DFT results

Calculations on BaNiAs2 [Pmma] with DFT-r2SCAN yield a mean atomic volume of 26.2 A^3/atom.
With DFT-HSE06, we obtain for double perovskite NaLaMgWO6 [C2/m] a formation energy of -2.72 eV atom⁻¹.
With r²SCAN+rVV10, we obtain for RbKAu2S6 [C2] a net magnetization of 0.00 μB/atom.
Calculations on Rb2Au2ZnAs2 [C2/m] with r²SCAN with spin-orbit coupling yield a r2SCAN spin splitting at the valence band maximum of 0.000 meV, a Rashba parameter at the VBM (r2SCAN) of 0.00 eV Å, a r2SCAN spin splitting at the conduction band minimum of 0.000 meV, an α_R (CBM, r2SCAN) of 0.00 eV Å and a valley splitting energy at the top of the valence band with the r2SCAN meta-GGA of 0.000 meV.
With DFT-r2SCAN, we obtain for LiMn2F5 [I-42m] a mean atomic volume of 11.7 A^3/atom.
Calculations on half-Heusler TiPtSn [F-43m] with DFT-r2SCAN yield a net Bader charge of platinum of -1.91 e.
With r²SCAN+rVV10, we obtain for SnCl2 [P63/m] a formation energy of -1.21 eV atom⁻¹. Experimentally, SnCl2 (phase not stated) has a formation enthalpy of -325.1 kJ/mol (298 K, marked uncertain).
With DFT-r2SCAN, we obtain for Ca4U2O9 [C2/c] a maximum magnetic moment on an individual atom of 0.87 μB, a μ_0M of 0.00 T and an energy of the lowest non-ferromagnetic order relative to the ferromagnetic state of -4 meV per magnetic atom.
Calculations on SrGaPbH [P3m1] with DFT-HSE06 yield a mean atomic volume of 22.9 A^3/atom.
With r²SCAN+U+rVV10, we obtain for RbFeI4 [P-1] a formation energy of -0.69 eV atom⁻¹.
With DFT-r2SCAN, we obtain for CaEuSi4 [P-3m1] a mean atomic volume of 21.4 A^3/atom.
Calculations on Ba2BiTaO6 [R-3] (compare: mixture) with DFT (LDA) yield a V_0 (LDA) of 15.12 A^3/atom and an E_f (LDA) of -2.871 eV atom⁻¹.
With r²SCAN+U, we obtain for Ba2BiCoO6 [P42/mnm] a mean atomic volume of 14.1 A^3/atom.
With DFT-HSE06, we obtain for Al2CrSe4 [C2/m] a theoretical band gap of 1.05 eV.
With r²SCAN+rVV10, we obtain for TiTeI [P21/m] a formation energy of -0.91 eV atom⁻¹.
Calculations on Au3In [Pmmn] with the RPA on formation and cohesion (on PBEsol's orbitals) yield a RPA cohesive energy of 3.15 eV atom⁻¹.
With r²SCAN+U, we obtain for CoFe3O6 [P-1] a formation energy of -1.54 eV atom⁻¹.
Calculations on VNiGa [F-43m] with DFT-HSE06 yield a theoretical smallest valence-to-conduction band separation at the same k-point of 0.52 eV.
With r²SCAN+rVV10, we obtain for AgH4BO4 [Pba2] a mass per unit volume of 3.83 g/cm³, an E_hull (compound itself excluded from the hull) of 13 meV per atom and an E_coh of 4.34 eV atom⁻¹.
With DFT-r2SCAN, we obtain for Ba4Fe3CrO8 [P-4] a mass per unit volume of 6.05 g/cm³, an E_hull (compound itself excluded from the hull) of 262 meV per atom and an E_coh of 5.09 eV atom⁻¹.
With r²SCAN+rVV10, we obtain for K3AuSe2 [R-3c] a mean atomic volume of 33.9 A^3/atom. Measurements on it find a volume of 34.49 Å³/atom (diffraction).
With DFT-r2SCAN, we obtain for Cs2HgMnCl6 [R-3m] a mean atomic volume of 29.3 A^3/atom.
Calculations on K2MgSn [Cmcm] (no spin) with DFT-r2SCAN yield a theoretical smallest valence-to-conduction band separation at the same k-point of 0.67 eV.
With rev-vdW-DF2, we obtain for SiS2 [P41212] a net magnetization of 0.00 μB/atom.